KHBr<sub>2</sub> [R-3m] | DFT (PBEsol) | mean atomic volume: 36 A^3/atom
Ti<sub>3</sub>TaAl<sub>4</sub> [C2] | DFT (PBEsol) | mean atomic volume: 16 A^3/atom
CaSnP<sub>2</sub> [I-42d] | DFT (PBEsol) | mean atomic volume: 26 A^3/atom
W [P6/mmm] | EAM (force field) (remark: doubtful: it relaxed to a cell whose proportions differ from the given one's by over 8%) | mean atomic volume: 17 A^3/atom; vs observed: W (Im-3m): volume 15.85 Å³/atom (298 K, diffraction)
GaGe<sub>2</sub>Bi [I-42d] | PET-OMat-S (machine-learned potential) | mean atomic volume: 29 A^3/atom
Fe<sub>3</sub>Si [Fm-3m], -2.4% uniaxial strain along [001] | DFT (PBEsol) | mean atomic volume: 10 A^3/atom; vs observed: unstrained Fe3Si (Fm-3m): volume 11.24 Å³/atom (diffraction)
LiYAuAl [F-43m] | DFT (PBEsol) | mean atomic volume: 18 A^3/atom
Ca<sub>2</sub>Cu<sub>2</sub>AsSb [P-6m2], +2.4% biaxial strain in the (10-10) plane | DFT-LDA | mean atomic volume: 21 A^3/atom
Ta<sub>3</sub>HfC<sub>4</sub> [Pmmm] | r²SCAN+SOC | mean atomic volume: 11 A^3/atom
In3AlSb2As2 [C2], at 0.5 GPa | HSE06 hybrid DFT | mean atomic volume: 30 A^3/atom
InGa3P3As [Amm2], -1% uniaxial strain along [001] | DFT (PBEsol) | mean atomic volume: 22 A^3/atom
InSbO<sub>3</sub> [R3m] | MS-B86bl | mean atomic volume: 16 A^3/atom
Zr<sub>2</sub>CO [R-3m], -1% uniaxial strain along [0001] | SevenNet-0 (machine-learned potential) | mean atomic volume: 13 A^3/atom
ordered In<sub>0.75</sub>Al<sub>0.25</sub>As [Pm] | revPBE0 | mean atomic volume: 27 A^3/atom
Sb<sub>2</sub>S<sub>2</sub>Se [R-3m] | vdW-DF-cx | mean atomic volume: 25 A^3/atom
HfAg<sub>2</sub>Au [I4/mmm] | HSE06 hybrid DFT | mean atomic volume: 18 A^3/atom
RbN<sub>3</sub> [R-3m] | WC | mean atomic volume: 24 A^3/atom
MgHg<sub>2</sub>Zn<sub>3</sub>Te<sub>6</sub> [P3m1], -3.6% uniaxial strain along [0001] | r2SCAN meta-GGA | mean atomic volume: 31 A^3/atom
Sc2TeSe3 [P1] | DFT-LDA | mean atomic volume: 24 A^3/atom
Ca2La2IrRu3Sn4 [Fmm2] | PET-MAD-S 1.6 (machine-learned potential) | mean atomic volume: 24 A^3/atom
SrAgO2 [P4/mmm], -0.8% uniaxial strain along [001] | HSE06 hybrid DFT | mean atomic volume: 15 A^3/atom
Heusler TiCo2Al [Fm-3m], +1.2% biaxial strain in the (001) plane | SevenNet-0 (machine-learned potential) | mean atomic volume: 12 A^3/atom
Ga2AlP3 [Cmc21] | PET-OMAD-S+D3(BJ) (machine-learned potential) | mean atomic volume: 20 A^3/atom
YSc<sub>2</sub>In<sub>2</sub>N<sub>5</sub> [Cm], +3% biaxial strain in the (001) plane | MACE-MPA-0 (machine-learned potential) | mean atomic volume: 13 A^3/atom
CaIrGaSi [R3m] | DFT (PBEsol) | mean atomic volume: 19 A^3/atom
YHfSbO<sub>6</sub> [P312] | DFT (PBEsol) | mean atomic volume: 13 A^3/atom
BaBi<sub>2</sub>O<sub>4</sub> [C2/m] | r2SCAN meta-GGA | mean atomic volume: 20 A^3/atom
Pd<sub>3</sub>Pt [I4/mmm] | r²SCAN+SOC | mean atomic volume: 15 A^3/atom
Ru5Ni [P-6m2], +3.6% uniaxial strain along [1-100] | DFT (PBEsol) | mean atomic volume: 13 A^3/atom
In<sub>3</sub>As<sub>2</sub> [R-3m] | r²SCAN+D3(BJ)+SOC | mean atomic volume: 24 A^3/atom
PdPtAgGa [I4/mmm], +1% biaxial strain in the (001) plane | HSE06 hybrid DFT | mean atomic volume: 15 A^3/atom
ZrRhPdAg [Pmmm] | PET-OMat-S (machine-learned potential) | mean atomic volume: 17 A^3/atom